Computed values

Crystal & Space group & System & Theory & Remark & Result & measured \\
\hline
B20 PtAl & - & - & r2SCAN & - & volume 15 Å³/atom & - \\
Ga7N2P2As3 & P1 & neutral P-on-N antisite (site 1 of 2), 28-atom cell, from the pure elements & r2SCAN+SOC & doubtful: it includes the strain energy of another functional's geometry & formation energy -0.8 eV & - \\
Ca₃Pd₂Ag & P4/mmm & neutral calcium vacancy (VCa) (13-fold site), 24-atom simulation cell, with respect to the elemental phases & MACE-MPA-0 (machine-learned potential) & - & formation energy 2.0 eV & - \\
KCdN₃O₆ & R3 & - & r2SCAN & - & lattice constant a 7.583 Å; lattice constant c 9.042 Å & a = 7.59 Å (powder X-ray diffraction) \\
VMn₂Zn (110) & P4/mmm & t_film = 8.2 Å & PBEsol+DMFT & - & calculated band gap 0.0 eV & - \\
Sc₃SnN₂ & P6₃/mmc & phosphorus replacing nitrogen (PN), 1 of 12 replaced & r2SCAN & - & lattice constant a 3.299 Å; lattice constant c 19.66 Å; mean distance from the doped site to its 6 nearest neighbours 2.458 Å; change in volume per atom 3.054 % & - \\
La₄SbSe₂S & Imma & - & PET-OMat-S (machine-learned potential) & - & volume 29 Å³/atom & - \\
BaBe₂N₂ (101) & I4/mcm & t_film = 4.7 Å & TASK & doubtful & calculated smallest direct gap 2.581 eV & - \\
Pt₂AuCu₃Pd₂ & Fmmm & - & r2SCAN & - & density of states within about 0.4 eV of the Fermi level 0.770 states/eV per atom & - \\
La₆In₂N & Fm3̄m & - & PBEsol & - & calculated band gap 0.0 eV & - \\
PtCu₄Ni₂ & P1̄ & - & PET-OMat-S (machine-learned potential) & - & bulk modulus 173 GPa & - \\
Hf₅TiN₆ & P6̄m2 & neutral antisite titanium on the hafnium sublattice (TiHf) (site 1 of 3), cell size N_atoms = 48 & r2SCAN & - & mean outward shift of the defect site's first shell of neighbours -0.025 Å; largest shift of a host atom 0.025 Å & - \\
Pd₂AgZn & P4/mmm & neutral antisite silver on the palladium sublattice (AgPd), cell size N_atoms = 32 & PBEsol & - & density of states within about 0.4 eV of the Fermi level 0.251 states/eV per atom & - \\
Ru₂Co₃Al₅ & P4/mmm & neutral antisite ruthenium on the cobalt sublattice (RuCo) (14-fold site), cell size N_atoms = 40 & PBEsol & doubtful & density of states within about 0.4 eV of the Fermi level 0.556 states/eV per atom & - \\
PdTeI₂ & P2₁/m & two-dimensional (2D) nanosheet, layer count 1 & TM & doubtful: it includes the strain energy of another functional's geometry & formation energy -0.4 eV/atom & - \\
Mg4Au6InHg & P2/m & - & HSE06 & - & formation energy -0.4 eV/atom & - \\